We ran DFT (PBEsol) on a (110) slab of Heusler SnPd$_2$Dy (film 7.1 angstroms in thickness) and found that its density of states within about 0.2 eV of the Fermi level is 2.091 states/eV per atom and its largest spin moment on one atom is 4.747 μB.
We ran hybrid DFT (HSE06) on a Cr dopant on a Ge site in α-GeTe (3.7% Cr doping) (remark: doubtful: the k-mesh, or the interpolation on it, may be too coarse) and found that its calculated widest gap near the Fermi level is 0.618 eV and its calculated gap between filled and empty levels is 0.618 eV. Experiment gives undoped GeTe (distorted rock salt, R3m) a band gap of 0.6 eV.
When the (110) surface of Co3Ga2Al (P4/mmm) (8.0 Å film) is calculated with DFT (r2SCAN), the work function is 4.94 eV.
We ran G0W0+BSE on tetragonal WSrO$_4$ and found that its binding energy of the lowest direct exciton is 1.808 eV, its energy of the lowest bright exciton is 5.657 eV and its refractive index at 589 nm with excitons is 1.873. Measurements on WSrO4 (I41/a) find a refractive index of 1.8678 (scheelite, single crystal, at 808 nm, along c, minimum deviation prism).
We ran HISS on a (100) slab of Ga$_2$ZnPt$_2$ (P4/mbm, tetragonal) (film 10.4 angstroms in thickness) and found that its density of states within about 0.2 eV of the Fermi level is 0.359 states/eV per atom.
We ran DFT (PBEsol) on a Pd dopant on a Rh site in Pt$_2$RhFe$_5$ (I4/mmm, tetragonal) (1/4 substitution) and found that its substitution energy is 0.01 eV.
When Cu3Au-type Pt$_3$V is calculated with DFT (r2SCAN), the lattice constant a is 3.901 Å. As measured, it has a = 3.87 Å (diffraction).
When the (100) surface of ScMo5 (Cmmm) (11.1 Å film) is calculated with r2SCAN+SOC, the surface energy is 2.53 J/m2.